Simulation summary

Within LAK, CrRuO4 (I41md) is found to have a formation energy of -1.8 eV/atom.
YSeF (R$\bar{3}$m) was studied in the learned potential PET-MAD, at its own relaxed structure and not DFT's, where its volume in a learned potential, at its own relaxed structure equals 21.23 Å³ per atom, its formation energy in a learned potential, at its own relaxed structures equals -3.197 eV per atom and its energy above rivals in a learned potential, at its own relaxed structures equals 34 meV per atom. Experiment gives YSeF (Pnma) a volume of 21.28 Å³/atom (diffraction).
Mg3CrRu2 (I-4m2) was studied in r2SCAN, where its largest atomic moment equals 2.07 μB, its magnetisation equals 0.00 T, its size of the spin polarisation at Fermi level equals 0.00 % and its lead of parallel spins over the best other order equals -36 meV per magnetic atom.
Mg$_{2}$MnNi$_{2}$Ga (C2) was studied in r2SCAN, where its volume equals 15 Å³/atom.
Within r²SCAN+rVV10, ZrSiSe$_{4}$ (C2/m) is found to have a theoretical least direct gap of 1.09 eV.
Within r2SCAN, LiVTe2 (C2/m) is found to have a shear modulus of 23 GPa and a Young's modulus of 59 GPa.
Within r²SCAN+U, CuMgV$_{2}$O$_{6}$ (P2/c) (remark: the magnetic order is undecided) is found to have a magnetic moment of 0.1 μB/atom.
Within r²SCAN+rVV10, GeMoO$_{5}$ (Pbcn) is found to have a theoretical band gap of 2.8 eV.
Ni2GaAlS5 (Pmc21) was studied in r²SCAN+rVV10, where its volume equals 18 Å³/atom.
Au$_{2}$RuO$_{5}$ (Pmmm) was studied in r2SCAN, where its volume equals 14 Å³/atom.
NaMoSi$_{2}$O$_{6}$ (P$\bar{1}$) was studied in r2SCAN, where its shear modulus equals 71 GPa and its Young's modulus equals 180 GPa.
Within r²SCANh, Y3Si5ON9 (Pbcm) is found to have a theoretical least direct gap of 4.20 eV, a theoretical band gap with spin-orbit coupling of 3.70 eV, a density of 4.28 g/cm³ and an energy above competing phases of -27 meV/atom. Experimentally, Y3Si5ON9 (Pbcm) has a band gap of 4.0 eV (powder).
VCrGe$_{2}$ (Pnma) was studied in r2SCAN, where its volume equals 16 Å³/atom.
Within r2SCAN, the PtGa (100) surface (P2$_{1}$3) is found to have a work function of 4.6 eV.
Ba$_{2}$CoN (I4/mcm) was studied in r2SCAN, where its magnetic moment equals 0.0 μB/atom.
CoRhZrTe6 (P-3m1) was studied in r²SCAN+rVV10, where its formation energy equals -0.5 eV/atom.
Within r²SCAN+U, infinite-layer SrFeO2 (P4/mmm) is found to have a bulk modulus of 116 GPa.
Ti$_{2}$Mn$_{2}$FeSn (P$\bar{3}$m1) (double counting: fixed, bands: pbesol, kelvin: 600) was studied in PBEsol+DMFT at 600 K with a fixed double counting, paramagnetic, where its paramagnet's gap by DMFT equals 0.0 eV, its mass enhancement by DMFT equals 2.27, its electronic heat capacity coefficient γ by DMFT, per formula unit equals 52.8 mJ/(mol K²), its paramagnet's largest lasting local moment along one axis by DMFT equals 1.38 μB and its largest instantaneous local moment along one axis by DMFT equals 2.39 μB.
Within r2SCAN, the (111) surface of Al11As7Te6 (F-43m) (remark: may be polar) is found to have a surface energy of 0.8 J/m2.
Within r2SCAN, Na$_{4}$Sr$_{4}$Ti$_{3}$GeRu$_{4}$O$_{24}$ (P$\bar{4}$3m) is found to have a net moment per magnetic atom with spins free to turn of 0.00 μB.
Within r2SCAN, Ru$_{2}$IrO$_{6}$ (P4$_{2}$/mnm) is found to have a bulk modulus of 270 GPa.
Within r²SCAN+rVV10, GaP$_{3}$N$_{6}$ (P2$_{1}$2$_{1}$2$_{1}$) is found to have a volume of 11 Å³/atom.
ZnGeP2 (P-4m2) was studied in HSE06, where its theoretical least direct gap equals 1.12 eV and its theoretical band gap with spin-orbit coupling equals 0.90 eV. Measurements on ZnGeP2 (I-42d) find a smallest direct gap of 2.34 eV (300 K, reflectance spectra) and a band gap of 2.05 eV (experimental pseudodirect gap quoted from Landolt-Börnstein).
Within HSE06, Cs$_{2}$Os$_{2}$O$_{3}$(PO$_{4}$)$_{2}$ (R32) is found to have a volume of 16 Å³/atom.